Computed values

* LiLa2SbO6 in P21/c: GGA-PBE theoretical band gap 3.88 eV
* NbZrI<sub>4</sub>Br in No. 2: HSE theoretical band gap 1.46 eV
* Cr<sub>2</sub>SrRb<sub>2</sub>O<sub>8</sub> in No. 166: r²SCAN theoretical band gap 3.21 eV
* manganese monoselenide in No. 155: GGA-PBE enthalpy of formation -0.36 eV/atom [observed: MnSe (Fm-3m): formation enthalpy = -154.9 kJ/mol]
* FeF3 in Im-3: HSE theoretical band gap 5.56 eV
* RbNiSe<sub>2</sub>H in No. 42: DD-r²SCANH with spin-orbit coupling theoretical band gap 1.47 eV
* LuCuS2 in P2/m: r²SCAN volume 19.5 A^3/atom [observed: LuCuS2 (Pnma): volume = 20.06 Å³/atom (diffraction)]
* Li2TiN2 in P-3m1: r²SCAN bulk modulus B<sub>0</sub> 136 GPa
* Pt3Cd in Cmmm: r²SCAN D<sub>calc</sub> 18.10 g/cc, cohesive energy per atom 4.77 eV/atom, DOS at E<sub>F</sub> 0.80 per eV per atom
* SnBaS<sub>2</sub> in No. 166: r²SCAN+rVV10 total magnetic moment per atom 0.00 μ_B/atom
* AlZnLi<sub>3</sub>S<sub>4</sub> in No. 4: r²SCANh enthalpy of formation -1.37 eV/atom
* Ga(OH)3 in Cc, no spin: r²SCAN+rVV10 D<sub>calc</sub> 4.05 g/cc, cohesive energy per atom 4.12 eV/atom [observed: Ga(OH)3 (söhngeite): density = 3.847 g/cm³ (calculated from X-ray cell)]
* NiYGe in No. 62: r²SCAN total magnetic moment per atom 0.00 μ_B/atom
* NbFeTe<sub>2</sub> in No. 14: r²SCAN+rVV10 theoretical band gap 0.00 eV
* TcFeLaSrO<sub>6</sub> in No. 4: r²SCAN theoretical smallest direct band-gap energy E<sub>g</sub>,dir 1.19 eV
* LiHF2 in R-3m: GGA-PBE volume 8.9 A^3/atom
* BiMgLi in No. 186: r²SCAN+rVV10 volume 25.5 A^3/atom
* MnCoLu<sub>4</sub>O<sub>8</sub> in No. 10: r²SCAN+U theoretical band gap 1.45 eV
* MoCaKF<sub>5</sub> in No. 47: HSE volume 20.3 A^3/atom
* CuY<sub>2</sub>LiSe<sub>4</sub> in No. 166: r²SCAN enthalpy of formation -1.68 eV/atom
* Pt<sub>3</sub>Tm in No. 221: GGA-PBE volume 17.1 A^3/atom [observed: volume = 16.48 Å³/atom (diffraction)]
* BiPt<sub>5</sub>La<sub>4</sub> in No. 83, nonmagnetic calculation: GGA-PBE volume 24.7 A^3/atom
* AlKS<sub>2</sub> in No. 122: r²SCANh enthalpy of formation -1.50 eV/atom
* Al<sub>3</sub>CuNi<sub>2</sub>Sc<sub>3</sub> in No. 189: r²SCAN volume 15.9 A^3/atom